{"compound": "InAu5Al", "space_group": "P4/mmm", "method": "PET-OMat-S (machine-learned potential)", "heat of formation [eV per atom]": -0.24}
{"compound": "Ca4ZnCuO6", "space_group": "No. 12", "method": "DFT-r2SCAN", "remark": "doubtful", "direction-averaged hole mass mh (harmonic mean) [m_e]": 2.006}
{"compound": "RhAgTe4", "space_group": "P2/m", "method": "SevenNet-0 (machine-learned potential)", "V/N [A^3/atom]": 27.1}
{"compound": "CaRhP", "space_group": "No. 194", "method": "DFT-PBEsol", "remark": "without LO-TO splitting", "highest-frequency Γ mode without LO–TO splitting [cm^-1]": 369}
{"compound": "Sn2PbSSeTe", "space_group": "I4mm", "method": "DFT-r2SCAN", "minimum optical phonon frequency ω_min at the Γ point (imaginary modes negative) [cm^-1]": -58.67}
{"compound": "TeSe2", "space_group": "C2", "method": "PET-MAD-S 1.6+D3(BJ) (machine-learned potential)", "remark": "doubtful: it relaxed to a cell whose proportions differ from the given one's by over 8%", "V/N [A^3/atom]": 28.9}
{"compound": "Cd2Be2SSe3", "space_group": "No. 156", "method": "PET-OMAD-S (machine-learned potential)", "remark": "without LO-TO splitting", "highest-frequency Γ mode without LO–TO splitting [cm^-1]": 587}
{"compound": "RbCu3TeSe", "space_group": "No. 156", "method": "DFT-HSE06", "minimum optical phonon frequency ω_min at the Γ point (imaginary modes negative) [cm^-1]": 55.58}
{"compound": "Cu2GeSSe2", "space_group": "No. 36", "method": "evGW0@r²SCAN", "calculated band-gap energy [eV]": 0.55}
{"compound": "RbPt2Se3", "space_group": "R-3m", "method": "r²SCANh", "calculated band-gap energy [eV]": 1.69}
{"compound": "NbPdS2", "space_group": "No. 166", "method": "DFT-PBEsol", "V/N [A^3/atom]": 17.1}
{"compound": "Sr2AlNbO6", "space_group": "I4/m", "system": "+1.2% uniaxial strain along [110]", "method": "DFT-PBEsol", "static dielectric constant ε0": 28.7, "expt.": "unstrained Sr2AlNbO6 (Fm-3m): static permittivity 18.7 (polycrystal, 90 K, capacitance bridge)"}
{"compound": "BaHgSe2", "space_group": "No. 38", "method": "DFT-r2SCAN", "V/N [A^3/atom]": 31.9, "expt.": "BaHgSe2 (Pmc21): volume 30.76 Å³/atom (153 K, diffraction)"}
{"compound": "CrCu3TeSe3", "space_group": "No. 160", "method": "DFT-PBEsol", "calculated band-gap energy [eV]": 0.00}
{"compound": "TaMo5", "space_group": "No. 65", "method": "PET-OMat-S (machine-learned potential)", "minimum optical phonon frequency ω_min at the Γ point (imaginary modes negative) [cm^-1]": 152.7}
{"compound": "Ag2SrSnCl6", "space_group": "No. 146", "method": "r²SCAN+D3(BJ)", "average high-frequency dielectric constant": 3.649, "directionally averaged long-wavelength refractive index": 1.910, "refractive index difference ne − no": -0.050}
{"compound": "GaAl3AsSb3", "space_group": "Amm2", "system": "at 4 GPa", "method": "PET-OMAD-S (machine-learned potential)", "minimum optical phonon frequency ω_min at the Γ point (imaginary modes negative) [cm^-1]": 33.29}
{"compound": "WSTe", "space_group": "No. 164", "method": "r²SCAN+D3(BJ)", "a-axis length [Å]": 3.344, "lattice constant c [Å]": 13.32, "D_calc [g/cm³]": 8.845, "nearest-neighbor distance averaged over all atoms [Å]": 2.521, "min. Te–1NN distance [Å]": 2.706, "maximum first-shell bond length around tellurium [Å]": 2.706}
{"compound": "RbH", "space_group": "P63/mmc", "method": "DFT (LDA)", "V/N [A^3/atom]": 23.4, "expt.": "RbH (Fm-3m): volume 27.35 Å³/atom (298 K, diffraction)"}
{"compound": "ZnVF6", "space_group": "No. 166", "method": "DFT-PBEsol", "calculated band-gap energy [eV]": 0.00}
{"compound": "In3GaTe4", "space_group": "Cmcm", "method": "DFT-PBEsol", "heat of formation [eV per atom]": -0.25}
{"compound": "Ru2PtPd", "space_group": "No. 123", "method": "DFT (LDA)", "minimum optical phonon frequency ω_min at the Γ point (imaginary modes negative) [cm^-1]": 127.1}
{"compound": "NaCd2AlS4", "space_group": "No. 121", "method": "vdW-DF3-opt2", "Debye temperature ΘD from the average sound velocity [K]": 236.8}
{"compound": "Sc2ZrS4", "space_group": "No. 65", "method": "DFT-HSE06", "B0 [GPa]": 81}
{"compound": "Al2AsSb", "space_group": "No. 31", "method": "PET-OMAD-S (machine-learned potential)", "B0 [GPa]": 58}
{"compound": "InCl2I", "space_group": "No. 12", "method": "r²SCAN+D3(BJ)", "average distance from the In site to its 4 nearest neighbors [Å]": 2.502}
{"compound": "MgCd2HgSe4", "space_group": "No. 121", "method": "DFT-r2SCAN", "direction-averaged hole mass mh (harmonic mean) [m_e]": 0.279}
{"compound": "Ti4NO", "space_group": "No. 10", "method": "DFT-r2SCAN", "remark": "without LO-TO splitting", "highest-frequency Γ mode without LO–TO splitting [cm^-1]": 571}
{"compound": "ZrMnCoGe", "space_group": "F-43m", "system": "+3% biaxial strain in the (001) plane, other dimensions held", "method": "SevenNet-0 (machine-learned potential)", "minimum optical phonon frequency ω_min at the Γ point (imaginary modes negative) [cm^-1]": 58.29}
{"compound": "Hf2Ti2CN3", "space_group": "No. 156", "method": "DFT-PBEsol", "B0 [GPa]": 268}
{"compound": "Rb2Na2SeTe", "space_group": "P4mm", "method": "DFT-HSE06", "V/N [A^3/atom]": 34.4}
{"compound": "Ti3Zn2Ga", "space_group": "No. 123", "system": "biaxially strained by -0.75% in the (001) plane", "method": "r²SCAN+SOC", "V/N [A^3/atom]": 15.2}